Computed values

ScInGa2O6 in Cm | MACE-MPA-0 (machine-learned potential) | bulk modulus: 119 GPa
Ni₂AgCuSn₄ in P2/m, #10 | SevenNet-l3i5 (machine-learned potential) | bulk modulus: 76 GPa
Fe₃NiB₄ in Imm2, #44 | MACE-MPA-0 (machine-learned potential) | bulk modulus: 241 GPa
Cu2InAlSe4 in P-3m1 | GGA-PBEsol | bulk modulus: 58 GPa
B3Al2As5 in C2 | MACE-MPA-0 (machine-learned potential) | bulk modulus: 83 GPa
Ba₂PbSnO₆ in P4/mmm, #123 | SevenNet-0 (machine-learned potential) | bulk modulus: 112 GPa
Li₂LaGa in Fm-3m, #225 | GGA-PBE | bulk modulus: 41 GPa
LiHgP in F-43m, #216 | PET-MAD-S 1.6+D3(BJ) (machine-learned potential) | bulk modulus: 60 GPa
GeSSe in P3m1 | PET-MAD-S 1.6+D3(BJ) (machine-learned potential) | bulk modulus: 40 GPa
Zn₂SnGeO₆ in R3, #146 | SevenNet-0 (machine-learned potential) | bulk modulus: 183 GPa
Al₄GeO₈ in C2/m, #12 | MACE-MPA-0 (machine-learned potential) | bulk modulus: 170 GPa
VRu₂IrO₈ in Cmm2, #35 | PET-OMat-S (machine-learned potential) | bulk modulus: 229 GPa
LuGaAl2O6 in R3 | GGA-PBE | bulk modulus: 182 GPa
AlN in P6₃/mmc, #194 | PET-OMat-S+D3(BJ) (machine-learned potential) | bulk modulus: 252 GPa; vs observed: AlN (P63mc): bulk modulus 201 GPa (ceramic, hot pressed, 1% porosity)
InGaAsSb in Pmm2 | DFT-LDA | bulk modulus: 57 GPa
B2 FeCo in Pm-3m, #221 | GGA-PBEsol | bulk modulus: 225 GPa; vs observed: bulk modulus 188 GPa (300 K)